Compound	Space group	Case	experiment	Theory	Remark	Result
InAuSb2	#25	lattice parameters set to InGaSb2 values	-	PET-OMAD-S (machine-learned potential)	doubtful: the cells may differ in a second way, such as a distortion that only some of them made, so their differences needn't come from the stated change; without LO-TO splitting	highest phonon wavenumber at q = 0 (without LO–TO splitting) 129 cm^-1
CdSiN2	#122	-	-	DFT-LDA	-	cell volume per atom 11 A^3/atom
Sn3GeSe4	Pm	-	-	r2SCAN+rVV10	without LO-TO splitting	highest phonon wavenumber at q = 0 (without LO–TO splitting) 211 cm^-1
Cu3SeF2	Immm	-	-	SevenNet-0 (machine-learned potential)	doubtful: it relaxed to a cell whose proportions differ from the given one's by over 8%; without LO-TO splitting	highest phonon wavenumber at q = 0 (without LO–TO splitting) 264 cm^-1
SnGeHfO6	#149	-	-	MACE-MPA-0+D3(BJ) (machine-learned potential)	without LO-TO splitting	highest phonon wavenumber at q = 0 (without LO–TO splitting) 707 cm^-1
GaAlB2P4	Amm2	-1% biaxial strain in the (001) plane	-	HSE06 hybrid DFT	-	lattice parameter a 3.448 Å; unit cell dimension b 6.890 Å; unit-cell edge length c 10.43 Å; ρ 3.247 g/cm³; mean nearest-neighbour distance 2.101 Å; shortest center-to-vertex distance in the P coordination polyhedron 2.035 Å
SnPb2O4	#1	-	-	HSE06 hybrid DFT	-	computed energy band gap 2.9 eV
Sn3Ge4S3Se4	#160	-	-	SevenNet-l3i5 (machine-learned potential)	-	minimum optical phonon frequency ω_min at the Γ point (imaginary modes negative) 23.85 cm^-1
GeSi3	R-3	+1% biaxial strain in the (0001) plane	-	GGA-PBEsol	-	density of states N(E) averaged over approximately E_F ± 0.2 eV 0.149 states/eV per atom; strain-induced change in total energy 2.018 meV per atom; average in-plane stress (tensile positive) 1.700 GPa
Hf2CrN	#164	-	-	r2SCAN meta-GGA	-	net spin moment 0.0 μ_B/atom
TaNiP	#187	-	-	r2SCAN meta-GGA	doubtful	ρ(300 K) 53 uOhm cm
La2Sc2Si2N	#139	-	-	PET-MAD-S 1.6 (machine-learned potential)	-	elastic stiffness constant C44 18.03 GPa; VRH Poisson's ratio 0.289; aggregate compressional wave velocity V_P 4.933 km/s; transverse acoustic velocity v_T in polycrystalline form 2.685 km/s; θ_D from the mean sound velocity 319.8 K
GdTeCl	P4/nmm	-	-	r2SCAN meta-GGA	-	directional harmonic mean hole mass ⟨1/m_h*⟩⁻¹ 0.323 m_e; Hill shear modulus 32.81 GPa; Young's modulus (Voigt–Reuss–Hill average) 84.30 GPa; elastic stiffness constant C11 96.95 GPa; elastic stiffness constant C12 54.49 GPa; elastic stiffness constant C13 40.27 GPa
KHgBiBr3Cl3	P1	-	-	AM05	doubtful	directional harmonic mean hole mass ⟨1/m_h*⟩⁻¹ 2.843 m_e
SrMg2In	#216	-	-	GGA-PBEsol	-	minimum optical phonon frequency ω_min at the Γ point (imaginary modes negative) 110.5 cm^-1; λ_ep 0.326; electronic mean free path at T = 300 K 11.32 nm
Sc2NbSi2	#127	-	-	DFT-LDA	-	density of states N(E) averaged over approximately E_F ± 0.2 eV 0.741 states/eV per atom
Zr2ZnAl3	#166	-	-	PET-OMat-S (machine-learned potential)	-	ΔH_f -0.5 eV atom⁻¹
Au4Al	#65	-	-	PET-OMat-S (machine-learned potential)	-	ΔH_f -0.2 eV atom⁻¹
ordered Cs0.5K0.5Na0.5Li0.5Te	#25	-	-	HISS	-	computed energy band gap 3.1 eV
NiAuPb2	#164	-	-	r2SCAN meta-GGA	-	cell volume per atom 22 A^3/atom
LaAuOS	#129	-	-	r2SCAN meta-GGA	-	conduction-band effective mass 0.29 m_e
CsBiS2	#166	-	-	HSE06 hybrid DFT	-	cell volume per atom 31 A^3/atom
NiAuBi2	P-3m1	on the lattice of NiAuSn2	-	PET-OMat-S (machine-learned potential)	-	minimum optical phonon frequency ω_min at the Γ point (imaginary modes negative) 103.2 cm^-1
TaV2Pd9	#164	-	-	SevenNet-0 (machine-learned potential)	-	Hill shear modulus 49.93 GPa; Young's modulus (Voigt–Reuss–Hill average) 135.8 GPa; highest zone-center phonon frequency of the computed cell 200.9 cm^-1; mixing enthalpy with respect to Pm-3m VPd3 and Pm-3m TaPd3 -26.59 meV per atom; VRH Poisson's ratio 0.360; aggregate compressional wave velocity V_P 4.492 km/s
V2Pd	#129	-	-	GGA-PBEsol	without LO-TO splitting	highest phonon wavenumber at q = 0 (without LO–TO splitting) 331 cm^-1
Sr2Pd3Ge	#166	-	-	r2SCAN meta-GGA	-	phonon-limited basal-plane resistivity at 300 K 30.59 uOhm cm; phonon-limited electrical resistivity ρ_c at 300 K 16.91 uOhm cm; λ_ep 0.351; electronic mean free path at T = 300 K 8.137 nm
C16 Al2Cu	-	-	-	DFT-LDA	-	density of states N(E) averaged over approximately E_F ± 0.2 eV 0.335 states/eV per atom
ordered In0.6Ga0.2Al0.2N	#160	-	-	HSE06 hybrid DFT	-	conduction-band effective mass 0.13 m_e
YCo2Ge2	I4/mmm	+3% biaxial strain in the (001) plane, other dimensions held	-	r2SCAN meta-GGA	without LO-TO splitting	highest phonon wavenumber at q = 0 (without LO–TO splitting) 272 cm^-1
BaSrCrTaO6	F-43m	at 6 GPa	-	HSE06 hybrid DFT	not the ground state	cell volume per atom 12 A^3/atom
InSi2	R-3m	-	-	r2SCAN+SOC	-	density of states N(E) averaged over approximately E_F ± 0.2 eV 0.240 states/eV per atom; mean magnitude of the group velocity on the Fermi surface 12.33 10⁵ m/s
rutile GeO2	#136	-	volume 9.22 Å³/atom (diffraction)	SevenNet-l3i5+D3(BJ) (machine-learned potential)	-	cell volume per atom 10 A^3/atom